DFT results

According to HSE06, MoTi15CuBi15O56 (P1) has a computed E_gap with SO coupling of 1.64 eV.
At the HSE06 level, Ag4Tl5LiS10 (I-4) shows a computed E_gap with SO coupling of 0.73 eV.
At the HSEsol level, Sn2Al31Sb15As16 (P1) shows a computed E_gap with SO coupling of 1.28 eV, a ρ_calc of 4.15 g/cm³ and a signed distance to the hull of all other phases (positive above) of 41 meV/atom.
At the HSE06 level, Zn12Mg3GeF32 (C2) shows a computed E_gap with SO coupling of 4.72 eV.
At the HSE06 level, Zn4PSeSCl (I-4) shows a computed E_gap with SO coupling of 2.62 eV and a signed distance to the hull of all other phases (positive above) of 19 meV/atom.
At the HSE06 level, TiHf3Si4O16 (P-4m2) shows a computed E_gap with SO coupling of 4.17 eV.
According to HSE06, TaNb5O24P4F2 (P21/c) has a computed E_gap with SO coupling of 4.08 eV.
According to HSE06, Al15V3W22O96 (P1) has a computed E_gap with SO coupling of 1.21 eV.
At the HSE06 level, Rh4Ga4Cu6YLaO24 (Fd-3) shows a computed E_gap with SO coupling of 1.17 eV.
At the HSE06 level, Ag2Ba5Li3Te5F5 (P-4) shows a computed E_gap with SO coupling of 2.80 eV, a ρ_calc of 5.51 g/cm³ and a signed distance to the hull of all other phases (positive above) of 27 meV/atom.
At the r2SCANh level, Ca24HgSn3O32 (Pm-3m) shows a computed E_gap with SO coupling of 1.98 eV, a ρ_calc of 3.92 g/cm³ and a signed distance to the hull of all other phases (positive above) of 38 meV/atom.
At the r2SCAN's bands with HSE06's correction to the gap (with spin-orbit coupling) level, β-GaSe (temperature: 300, carriers: holes, doping: 19) shows a computed E_gap with SO coupling of 1.65 eV. In experiments on it, the band gap is 2.0 eV.
At the r²SCAN level, W3TaSc8NaC9F6 (Cm) shows a computed E_gap with SO coupling of 0.24 eV.
According to HSE06, BiCa4Sr12As3Te10 (Pm) has a computed E_gap with SO coupling of 1.53 eV.
According to HSE06, Zr9Li17N17 (P3m1) has a computed E_gap with SO coupling of 1.53 eV.
According to HSE06, Mo16Mg8O55Te (P1) has a computed E_gap with SO coupling of 2.65 eV and a signed distance to the hull of all other phases (positive above) of 25 meV/atom.